DFT results

crystal	symmetry	case	functional	remark	result	experimental value
Pb3O4 (red lead)	Pbam	-	GGA-PBEsol	-	average volume per atom 17 A^3/atom	Pb3O4 (P42/mbc): volume = 18.20 Å³/atom (293 K, diffraction)
bridgmanite (magnesium metasilicate)	-	-	HSE	-	computed band gap Eg 8.0 eV	MgSiO3 (enstatite, Pbca): band gap = 8.8 eV (300 K, normal-incidence specular reflectance)
CaSrO2	P-3m1	P-3m1-type order, 12% pairs of dissimilar atoms	SCAN	doubtful: it includes the strain energy of another functional's geometry	energy relative to the P-3m1 ordering with 25% unlike pairs 0.679 meV atom⁻¹	-
In2Au3	Fddd	-	r2SCAN-L	-	ΔEf -0.1 eV atom⁻¹	-